According to r2SCAN+rVV10, B$_{2}$CuO$_{6}$Pb$_{2}$ in #12 has a modulus of rigidity of 28 GPa and a Young's modulus E of 76 GPa. At the DFT-r2SCAN level, CsSeH in I4/m, No. 87 shows an enthalpy of formation of -0.87 eV/atom. Measurements on CsSeH (Pm-3m) find a formation enthalpy of -36.7 kcal/mol, or -0.53 eV/atom (298 K). At the DFT-r2SCAN level, CoInCm<sub>2</sub>O<sub>6</sub> in P2<sub>1</sub>/c, No. 14 shows an incompressibility of 175 GPa. According to DFT-r2SCAN, In<sub>2</sub>CdO<sub>4</sub> in Imma, No. 74 has a volume of 13.8 Å³/atom. Experimentally, In2CdO4 (Fd-3m) has a volume of 13.75 Å³/atom (diffraction).